Formula, Symmetry, Case, experimental value, Method, Remark, Result
PtTa2Ti, Ama2, -, -, HISS, -, volume per atom 17 A^3/atom
KLiZnTe2, P3m1, -, -, PBEsol, -, theoretical minimum vertical band gap 0.783 eV
Sn3CdSe4, P4/mmm, sheared by +1.5% between the [100] and [001] axes, -, PBEsol, without LO-TO splitting, highest Γ-point phonon frequency 147 cm⁻¹
RuCaO4, I41/a, +1% isotropic strain within the (001) plane, -, MACE-MPA-0 (machine-learned potential), -, volume per atom 14 A^3/atom
Cs3BS2O, Pm, -, -, PBEsol, doubtful, hole conductivity effective mass (directional harmonic mean) 3.912 mₑ
SnInSb, F-43m, -, -, SOGGA, -, volume per atom 31 A^3/atom
ErNaPoTe, R-3m, -, -, PBEsol, not the ground state, DOS near E_F (about ±0.2 eV) 1.794 states/eV per atom; spin polarisation of the electronic states near the Fermi level -84.40 %; largest on-site spin moment 2.586 μ_B
Zn3PdNi2, P4/mmm, -, -, optPBE-vdW, -, enthalpy of formation -0.3 eV atom⁻¹
delafossite AgAlO2, R-3m, +0.75% biaxial strain in the (10-10) plane, unstrained AgAlO2 (P63/mmc): volume = 11.09 Å³/atom (diffraction), PET-MAD-S 1.6 (machine-learned potential), -, volume per atom 11 A^3/atom
Ga3AsS2, Immm, -, -, LDA, doubtful: it includes the strain energy of another functional's geometry, enthalpy of formation -0.4 eV atom⁻¹
CuGa2AsS2, I-4m2, +1% uniaxial strain along [100], -, r2SCAN, without LO-TO splitting, highest Γ-point phonon frequency 346 cm⁻¹
GaIn3Se2S2, R3m, +3% uniaxial strain parallel to [11-20], -, rev-vdW-DF2, -, theoretical band gap 0.4 eV